First-principles data

Formula  Space group  Case  Theory  Remark  Volume [Å3/atom]  expt.
Al$_3$As$_4$In$_3$Sb$_2$  P3m1, #156  -  rMS-RPBEl  -  28.4  -
Bi2S3  R-3c  +1.6% uniaxial strain along [0001]  SevenNet-0 (machine-learned potential)  -  28.2  unstrained Bi2S3 (Pnma): volume = 24.91 Å³/atom (diffraction)
ordered MgS$_{0.25}$Te$_{0.75}$  Amm2, #38  -  SevenNet-l3i5 (machine-learned potential)  -  31.4  -
Si$_{11}$Sn  P$\bar{4}$m2, #115  -  PBEsol  -  21.1  -
Cu$_5$Ge  R32, #155  +2.4% biaxial strain in the (0001) plane  r2SCAN  -  12.4  -
Mg$_3$N$_3$Nb  Cmcm, #63  -  PET-OMat-S (machine-learned potential)  -  13.3  -
As$_2$CaCs$_2$Mg  P$\bar{4}$m2, #115  -  HISS  -  33.8  -
Co$_2$MgSi$_2$Sr  P$\bar{3}$m1, #164  -  r2SCAN  -  17.3  -
O$_3$SiSn  R$\bar{3}$, #148  -  LDA  doubtful: it relaxed to a cell whose proportions differ from the given one's by over 8%  12.9  -
B$_2$Ti$_3$  P4/mbm, #127  -  HISS  -  11.6  -
B$_2$Ir$_2$Y  Fddd, #70  -  r2SCAN+SOC  -  14.5  volume = 14.40 Å³/atom (diffraction)
Tl2PdHgBr6  C2/m  -  r2SCAN  -  33.3  -